Computed values

Formula, Symmetry, Case, Theory, Calculated electronic band gap [eV], experiment
Na2SnWO6, No. 148, -, PBE, 2.8, -
WMoS4, No. 9, lattice parameters set to WMoSe4 values, PBE0@PBE, 1.7, "unstrained WMoS4 (alloy, P63/mmc): band gap = 1.4 eV (photoluminescence at ambient conditions)"
BaCdFeH6, F-43m, -, LDA, 1.4, -
diamond (C), -, "-1.5% (001) biaxial strain, out-of-plane dimension fixed", HSE06+D4, 5.1, "unstrained C (diamond, Fd-3m): band gap = 5.4 eV (300 K)"
TiMoC, No. 156, uniaxial strain ∥ [0001]: -0.5%, TPSS, 0.0, -
wurtzite CdS, P63mc, -, GW (G0W0@PBE), 2.1, band gap = 2.58 eV (at 1.3 K)
YNbO4, Cmmm, at 2.5 GPa, PBE0@PBE, 5.0, "YNbO4 (monoclinic fergusonite, C2/c) at ambient pressure: band gap = 4.55 eV (powder, UV-vis diffuse reflectance)"
CdZn6O7, No. 44, +1.6% equibiaxial strain in (010), PBEsol, 0.3, -